CuMnFeTe3 (Imm2) by r2SCAN => density 5.52 g/cm3, decomposition energy (negative if stable) 97 meV atom⁻¹, E_coh 3.30 eV atom⁻¹
Ag2 Ba1 Se4 Ti1 (I222) by PBE => density 5.35 g/cm3, decomposition energy (negative if stable) 17 meV atom⁻¹, E_coh 3.81 eV atom⁻¹
Ag2MgGeS4 (I-42m) by r2SCAN => V/N 22.4 A^3/atom
Cs1 Cu1 K2 O2 (I4/mmm) by r2SCAN => density 3.79 g/cm3, decomposition energy (negative if stable) -1 meV atom⁻¹, E_coh 3.17 eV atom⁻¹
Co1 K3 S3 (C2/m) by PBE => V/N 28.4 A^3/atom
F8 Pb1 Zr1 (I-4m2) by r²SCAN+rVV10 => density 6.04 g/cm3, decomposition energy (negative if stable) 23 meV atom⁻¹, E_coh 4.69 eV atom⁻¹
Al1 Fe8 Mn3 S16 (Pm) by r2SCAN => calculated energy gap 0.00 eV
KLa5Bi2Se6 (C2) by r2SCAN => calculated energy gap 1.04 eV
In1 K1 Se2 (I4/mcm) by r²SCAN+rVV10 => density 4.65 g/cm3, decomposition energy (negative if stable) -86 meV atom⁻¹, E_coh 3.35 eV atom⁻¹
KSbTeSe (Pm) by r²SCAN+rVV10 => density 4.58 g/cm3, decomposition energy (negative if stable) 12 meV atom⁻¹, E_coh 2.93 eV atom⁻¹
As1 Te1 U1 (P4/nmm) by r2SCAN (remark: the magnetic order is undecided) => total magnetic moment per atom 0.85 μB per atom [lab value: As1 Te1 U1 (I4/mmm): saturation moment per atom 0.43 μB (magnetization)]
VAlB (Cmcm) by PBE => total magnetic moment per atom 0.00 μB per atom
lanthanum sulfide chloride (LaSCl) (P21/c) by r2SCAN => total magnetic moment per atom 0.00 μB per atom
K1 Rh1 S2 (R-3m) by r²SCANh => V/N 19.8 A^3/atom
double perovskite lanthanum cobalt manganite (P21/c) by r²SCAN+U => maximum local moment m_max 2.76 Bohr magnetons, magnetisation μ_0M 0.59 T, FM stabilisation energy against the most favourable competing order 11 meV per magnetic atom [lab value: saturation moment per atom 0.568 μB (powder, 5 K, vibrating-sample magnetometry at 5 T)]
Ca2 Mn2 Ni3 O12 (P-1) by r²SCAN+U => density 4.25 g/cm3, decomposition energy (negative if stable) 35 meV atom⁻¹